r2SCAN-L predicts that YbFe2Ge2 (I4/mmm) (no spin) has a volume of 15.9 Å³ per atom.
rMS-RPBEl gives sodium terbium oxide (NaTbO2) (R-3m) a volume of 14.5 Å³ per atom.
MACE-MPA-0 (machine-learned potential) gives IrCo3Ag (R3m) a volume of 13.3 Å³ per atom.
MACE-MPA-0 (machine-learned potential) predicts that SnGe3S2TeSe (Cm) (P = 0.5 GPa) has a volume of 24.4 Å³ per atom.
PET-OMAD-S (machine-learned potential) gives LaBi intermetallic (P4/mmm) (P = 3 GPa) a volume of 29.8 Å³ per atom.
r²SCAN gives potassium nickel lead oxide (K2NiPbO4) (P2/m) (collinear AFM, moments changing sign from one (010) plane to the next) a volume of 14.0 Å³ per atom.
Experiment gives Na2SeO4 (Fddd) a volume of 13.94 Å³/atom (diffraction). PBEsol predicts that Na2SeO4 (Cmcm) has a volume of 14.0 Å³ per atom.
r²SCAN gives Sc8SnGe3N2 (Amm2) a volume of 18.8 Å³ per atom.
r²SCAN predicts that W6IrRh intermetallic (Pm-3) has a volume of 15.5 Å³ per atom.
PBEsol gives Ba2PbTe3 (P-3m1) (+1% biaxial strain in the (0001) plane) a volume of 39.3 Å³ per atom.
In experiments on unstrained AgAlS2 (I-42d), the volume is 20.80 Å³/atom (diffraction). BEEF-vdW gives chalcopyrite AgAlS2 (I-42d) (-1% biaxial strain in the (100) plane) a volume of 21.9 Å³ per atom.
SevenNet-l3i5 (machine-learned potential) gives Sr4PbSe5 (I4/mmm) a volume of 31.1 Å³ per atom.